NbTaP₂ [Imm2], (001) biaxial strain, ε = +0.8% | SevenNet-l3i5 (machine-learned potential) | atomic volume: 16.2 Å3/atom
Bi₃SbTe₆ [R3m], (0001) biaxial strain, ε = -0.8% | GFN1-xTB (tight binding) | atomic volume: 30.0 Å3/atom
clinoenstatite-type MgGeO₃, +1.2% strain applied along the [001] axis | DFT (PBEsol) | atomic volume: 11.0 Å3/atom [observed: unstrained MgGeO3 (C2/c): volume = 10.88 Å³/atom (293 K, diffraction)]
Ni₃Co₃Fe₂ [P-4m2], (001) biaxial strain, ε = -1% | MEAM (force field) | atomic volume: 11.2 Å3/atom